r2SCAN+rVV10 predicts that potassium digermanate (Cc) has an average volume per atom of 17.2 Å^3/atom.
r²SCAN predicts that Nb2GeB2 (R-3m) has an average volume per atom of 12.5 Å^3/atom.
r²SCAN predicts that the tantalum vanadium nitride Ta2VN3 (P3) has an average volume per atom of 10.7 Å^3/atom.
r²SCAN predicts that MgPt intermetallic (Pm-3m) has an average volume per atom of 15.4 Å^3/atom.
HSE predicts that cadmium orthosilicate (Fd-3m) has an average volume per atom of 11.7 Å^3/atom.
r2SCAN+rVV10 gives Li4SrAs2 (R-3m) an average volume per atom of 19.0 Å^3/atom.
r²SCAN gives Ta2NbN3S3 (Pmmn) an average volume per atom of 18.0 Å^3/atom.
r2SCAN+rVV10 gives MoO3 (I23) an average volume per atom of 12.9 Å^3/atom. When MoO3 (Pnma) is measured, the volume is 12.69 Å³/atom (diffraction).